How well do first-principles methods describe C2H5LiS (P21/c)?

### Volume
| source | value | notes |
|---|---|---|
| r²SCAN+rVV10 | 10.63 Å³/atom | calculated |
| measured | 11.26 Å³/atom | diffraction |